Computed values

With HSE06@PBE, we obtain for rhombohedral Mg2O6SiSn in R3, #146 (-1.5% uniaxial strain parallel to [0001]) a computed min. direct gap of 5.372 eV.
Calculations on orthorhombic ordered CdS0.8Se0.2 in Imm2, #44 with r2SCAN yield a volume per atom of 26.1 Å³ per atom.
With r2SCAN, we obtain for monoclinic C4MoTaZr2 in C2/m, #12 (-1.5% (100) biaxial strain) a lattice parameter along the a axis of 10.80 Å, a cell length b of 3.162 Å, a unit cell dimension c of 5.485 Å, a crystallographic density Dx of 9.127 g/cm3, a mean nearest-neighbour distance of 2.235 Å and a shortest C–neighbor distance in the first coordination shell of 2.212 Å.
Calculations on KCo2As2 in I4/mmm with PET-OMat-S (machine-learned potential) yield a volume per atom of 19.7 Å³ per atom.
With PBE, we obtain for monoclinic HfSb6Sr in Cm, #8 a volume per atom of 29.1 Å³ per atom.
With PBEsol, we obtain for C36 Co2Nb (+0.8% uniaxial strain parallel to [1-100]) an electronic DOS in a window of about ±0.4 eV centered on the Fermi energy of 1.495 states/eV per atom, an E(ε) − E(0) of 0.785 meV atom⁻¹ and a uniaxial stress (tension positive) of 2.680 GPa.
With r2SCAN+D3(BJ), we obtain for zinc-blende CdS in F-43m (-1% biaxial strain in the (001) plane) an E(ε) − E(0) of 0.755 meV atom⁻¹ and a direction-averaged in-plane stress σip (positive for tension) of -0.460 GPa.
Calculations on hexagonal zirconium carbide in P6_3/mmc, #194 with PET-MAD-S 1.6 (machine-learned potential) yield a volume per atom of 15.6 Å³ per atom. Measurements on ZrC (Fm-3m) find a volume of 12.98 Å³/atom (298 K, diffraction).
With Stillinger-Weber (force field), we obtain for hexagonal zinc sulfide in P6_3mc, #186 (+1% (0001) biaxial strain) a volume per atom of 19.9 Å³ per atom. As measured, unstrained ZnS (16-layer polytype, P63mc) has a volume of 19.78 Å³/atom (diffraction).
Calculations on InAlPAs in R3m with PBEsol (remark: without LO-TO splitting) yield an ω_max(Γ) of 377 cm⁻¹.
Calculations on rhombohedral potassium lutetium sulfide in R-3m, #166 (+3% (10-10) biaxial strain) with r2SCAN yield an ε(0) of 11.9.
Calculations on orthorhombic Co2In4Y5 in Pbam, #55 with PBE yield a volume per atom of 23.4 Å³ per atom.
Calculations on rhombohedral zinc silicon nitride in R3m, #160 with PBE yield a volume per atom of 10.8 Å³ per atom.
With r2SCAN, we obtain for rhombohedral PbTe2Zn in R-3m, #166 (pressure: 1 GPa) a lattice parameter along the a axis of 4.266 Å, a unit cell dimension c of 21.50 Å, a crystallographic density Dx of 7.758 g/cm3, a mean nearest-neighbour distance of 2.975 Å, a shortest Zn–neighbor distance in the first coordination shell of 2.896 Å and a maximum first-shell bond length around zinc of 2.896 Å.
With PBE, we obtain for a sheet of WMoSe4 a computed Eg of 1.46 eV.
Calculations on V2NbMoO8 in Cmmm (-0.8% uniaxial strain along [001]) with PET-OMat-S (machine-learned potential) (remark: doubtful: it relaxed to a cell whose proportions differ from the given one's by over 8%) yield a volume per atom of 11.3 Å³ per atom.
Calculations on cubic CdCoO3 in Pm-3m, #221 with LDA+U (remark: doubtful) yield a net magnetization of 0.51 μB/atom.
With PBEsol, we obtain for CdMnSe2 in Cm (-0.8% biaxial strain in the (010) plane) a CBM effective mass of 0.17 m_0.
With LDA, we obtain for orthorhombic Br4KSc in Cmmm, #65 ([001], [100] shear strain component = +4.5%) (remark: doubtful) a CBM effective mass of 1.42 m_0.
Calculations on hexagonal WC in P-6m2 with PBEsol yield an electronic DOS in a window of about ±0.2 eV centered on the Fermi energy of 0.146 states/eV per atom.
Calculations on orthorhombic B3P4Sc in Amm2, #38 with LDA (remark: doubtful: it includes the strain energy of another functional's geometry) yield a formation energy of 0.26 eV atom⁻¹.
Calculations on CoNiAl2 in Cmmm (+0.5% biaxial strain in the (001) plane) with PBE yield a volume per atom of 11.9 Å³ per atom.
Calculations on AgSn3 in Pm-3m with PBE (remark: doubtful: the k-mesh, or the interpolation on it, may be too coarse) yield an electronic DOS in a window of about ±0.2 eV centered on the Fermi energy of 0.386 states/eV per atom and a ⟨vF⟩ of 8.254 10⁵ m/s.
With PBEsol, we obtain for monoclinic C6HfMo3Ta2 in Pm, #6 a volume per atom of 10.8 Å³ per atom.